Simulation summary

Calculations on Mg₃ZnSe₄ (#166) with PET-OMat-S (machine-learned potential) (remark: without LO-TO splitting) yield a top optical phonon of 320 cm-1.

With SG4, we obtain for Ca3GeO (Imma) a volume of 20.6 Å³/atom. In experiments on Ca3GeO (Pm-3m), the volume is 21.14 Å³/atom (diffraction).

With GFN1-xTB (tight binding), we obtain for In₄NP₃ (#8) a volume of 24.2 Å³/atom.

With DFT (PBEsol), we obtain for MnFe₂Pt₃ (#123) (remark: not the ground state) a density of 14.91 g/cm³, a mean distance to the nearest neighbour of 2.610 Å, a lattice constant a of 3.188 Å, a lattice constant c of 8.240 Å and a mean distance from the Pt site to its first shell of neighbours of 2.776 Å.

With DFT (r2SCAN), we obtain for WRuCoNi (Pmmm) (+3% biaxial strain in the (001) plane, other dimensions held) a net moment of 0.35 μB/atom.

Calculations on InP₂O₄Br (#123) with DFT (LDA) yield a density of states within about 0.2 eV of the Fermi level of 0.109 states/eV per atom.

With hybrid DFT (HSE06), we obtain for Pb₃CdSnS₅ (#160) a computed smallest direct gap of 0.786 eV.

Calculations on Ga₅N₄As (#44) with PET-OMat-S (machine-learned potential) yield a lowest optical phonon at the zone centre (negative if imaginary) of 92.25 cm⁻¹.

With DFT (r2SCAN), we obtain for Ag₂CdSe₄ (#88) (under 8 GPa) a change in volume of -11.53 %.

With hybrid DFT (HSE06), we obtain for CaPdF₅ (#15) an energy of formation of -2.50 eV/atom.

With SevenNet-0 (machine-learned potential), we obtain for MAX-phase Zr₂GaC an energy of formation of -0.76 eV/atom.

With hybrid DFT (HSE06), we obtain for Na₂CrOCl₅ (#8) a volume of 26.3 Å³/atom.

Calculations on CaLaPdAg (#216) with hybrid DFT (HSE06) (remark: without LO-TO splitting) yield a top optical phonon of 174 cm-1.

With CHGNet 0.3.0 (machine-learned potential), we obtain for Rb2CsKAg4S4 (C2/m) (-1% biaxial strain in the (100) plane) (remark: without LO-TO splitting) a top optical phonon of 207 cm-1.

Calculations on In₄GaAsSb₄ (#44) (under 1.5 GPa) with PET-OMat-S (machine-learned potential) yield a lowest optical phonon at the zone centre (negative if imaginary) of 29.04 cm⁻¹.

Calculations on ScIrRhSi2 (I-4m2) with rSCAN yield an energy of formation of -1.07 eV/atom.